Calculated properties

Compound	Symmetry	System	Method	Remark	Result	lab value
InCdAsS	R3m, No. 160	-	HSE06	-	valence-band Nv*K* at the HSE06 level 1.6; smallest principal hole effective mass (HSE06) 0.18 m₀; HSE06-calculated hole mass mh along the highest-mass direction 2.87 m₀; minimum vertical separation between the two highest valence bands near the VBM (HSE06) 0.22 eV; assured HSE06 complexity factor for holes 1.6; assured m*_DOS,h (HSE06) 0.36 m₀	-
ordered MgTe0.8S0.2	I-4, No. 82	neutral S vacancy (V_S), S-rich	r2SCAN+rVV10	-	defect formation enthalpy ΔHf 4.72 eV	-
GaRh3Sm2	R-3m, No. 166	-	r2SCAN	-	density 10.35 g/cm^3; E_compound − E_competing phases -37 meV/atom; DOS(EF) 0.40 per eV per atom	-
AlCo6Mn5	P-3m1, No. 164	-	r2SCAN	-	mean atomic volume 11.4 Å3/atom	-
InLa3N	Cmcm, No. 63	-	r2SCAN	-	mean atomic volume 27.5 Å3/atom	InLa3N (Pm-3m): volume = 26.96 Å³/atom (diffraction)
PtBa4 (001) surface	P2/m, No. 10	-	r2SCAN+rVV10	-	specific surface energy 0.32 J/m²	-
Al2Zn3Te6	C2, No. 5	-	r2SCAN	-	theoretical band gap 1.92 eV	-
B20 SnRh (100) surface	-	-	r2SCAN	-	Ead of H using r²SCAN -0.12 eV; Ead of S using r²SCAN -0.693 eV; hydrogen adsorption energy minus sulfur adsorption energy with the r2SCAN meta-GGA functional 0.57 eV	-
GdNaO2 (001) surface	I4_1/amd, No. 141	slab: large	the study of adsorption in HSE06 (starting from r2SCAN's structures)	-	energy of adsorption of CO from the Heyd–Scuseria–Ernzerhof (HSE06) functional -0.86 eV	-
Al5FeHf	P4/mmm, No. 123	-	r2SCAN	-	total magnetic moment per atom 0.00 μB/atom	-
Ta15Sr15BO45	C2/m, No. 12	no spin	r2SCAN	-	mean atomic volume 12.8 Å3/atom	-
VNb3S6 (0001) surface	P6_322, No. 182	-	r2SCAN	-	adsorption energy of intact NH3 (r²SCAN) -1.53 eV	-
AlLa2Ge2	Immm, No. 71	-	r2SCAN	-	enthalpy of formation -0.79 eV atom⁻¹	-
witherite (BaCO3)	Pnma	gap: HSE06	the Bethe-Salpeter equation (on r2SCAN's bands)	-	Bethe-Salpeter binding energy Eb of the first singlet exciton 2.005 eV; energy offset ΔE of the lowest optically bright exciton from the lowest singlet state 1468 meV; E(first non-dark singlet) − E(S1) 1301 meV; total oscillator strength per unit volume of the lowest-energy bright exciton 0.42 per nm³; f_osc (first bright exciton, optimal polarization) 1.3 per nm³; singlet–triplet exchange splitting of the lowest exciton 248.5 meV	-
Ru3CoSc4 (001) surface	I4/mmm, No. 139	-	r2SCAN	-	specific surface energy 2.04 J/m²	-
Y2Ba2O5	C2/m, No. 12	Co interstitial (Co_i)	r2SCAN	for that concentration alone, with the framework broken	binding energy Eb of one inserted Co atom -3.21 eV	-
CoNb4Si (112) surface	P4/mcc, No. 124	no spin	PBEsol	-	electron work function 4.22 eV	-
MoV3O6	R3, No. 146	neutral O vacancy (Vac_O), O-rich	r2SCAN+U	-	defect formation enthalpy ΔHf 5.79 eV	-
AgS2	Pa-3, No. 205	-	HSE06	-	total magnetic moment per atom 0.00 μB/atom	-
Al2Th	P6_3/mmc, No. 194	-	r2SCAN+rVV10	-	density 7.40 g/cm^3; cohesive energy Ec 5.07 eV atom⁻¹; DOS(EF) 0.555 per eV per atom	Al2Th (AlB2 type, P6/mmm): density = 6.84 g/cm³ (powder, experimental density)
C6H8N4S	P21/c	-	r2SCAN+rVV10	-	total magnetic moment per atom 0.00 μB/atom	-
alpha-silver gallate	-	-	r2SCAN+U	-	density 7.27 g/cm^3	-
Cu2SrAs2 (001) surface	I4/mmm, No. 139	slab: large	RPBE	-	Ead of O using RPBE 0.32 eV	-
Ni9ScU2 (02-21) surface	R3m, No. 160	-	r2SCAN	-	specific surface energy 2.02 J/m²	-